DFT results

Task: estimate the r²SCAN result for CuAg₈ [P-31m, No. 162].
Answer: average volume per atom 16.7 Å³ per atom

Task: estimate the r²SCAN result for TiAu₄ [I4/m, No. 87].
Answer: average volume per atom 17.0 Å³ per atom

Q: What does r²SCAN give for ZrNiAl [Pnma, No. 62]?
A: The average volume per atom is 15.9 Å³ per atom.

Q: What does r²SCAN give for Ti₂PdSi₂ [P4/mbm, No. 127]?
A: The average volume per atom is 14.7 Å³ per atom.

Q: What does r2SCAN+U give for Rb₄NaCe₃O₈ [R-3m, No. 166]?
A: The average volume per atom is 18.1 Å³ per atom.

Task: estimate the r²SCAN result for TiO₂ [C2/m, No. 12].
Answer: average volume per atom 11.0 Å³ per atom
Measurements on TiO2 (P42/mnm) find a volume of 10.41 Å³/atom (diffraction).

Task: estimate the r²SCAN result for Rb₂PuTa₃O₁₂ [R-3m, No. 166].
Answer: average volume per atom 16.3 Å³ per atom

Task: estimate the r²SCAN result for Ba2PdCu3Ge4 [P-4m2].
Answer: average volume per atom 20.4 Å³ per atom

Q: What does r²SCAN give for Zr5Fe2Sb [I4/mcm]?
A: The average volume per atom is 20.3 Å³ per atom.

Task: estimate the r²SCAN result for YAu₆In [C2/m, No. 12].
Answer: average volume per atom 19.1 Å³ per atom

Q: What does r²SCAN give for Y₃Ag₃SnS₈ [R-3m, No. 166]?
A: The average volume per atom is 22.6 Å³ per atom.

Q: What does r²SCAN give for ZrPd₁₂Au₆ [R-3, No. 148]?
A: The average volume per atom is 15.9 Å³ per atom.